compound	space group	case	functional	remark	calculated largest spacing between adjacent energy levels near the Fermi level [eV]	calculated gap between the highest occupied and lowest unoccupied levels [eV]	measured
MgSc₂S₄	I4₁/amd, tetragonal	Y_Sc, 1 in 8	r2SCAN meta-GGA	-	2.020	2.020	undoped MgSc2S4 (Fd-3m): band gap 3.0 eV (powder, 300 K, optical)
Y₃C₂I	P3̄m1, trigonal	V_C⁰, 24-atom cell	PBE0	-	0.573	0.000	-
Hf₃S₅Se	P3m1, trigonal	Seᵢ⁰, 36-atom cell	HSE06@PBE	doubtful: the cell, or its vacuum, may be too small for this result	1.439	1.439	undoped Hf3S5Se (alloy, P-3m1): band gap 1.73 eV (300 K, optical absorption edge)
half-Heusler TiCoAs	F-43m	neutral Ti vacancy, 24-atom cell	DFT (PBEsol)	-	0.576	0.000	-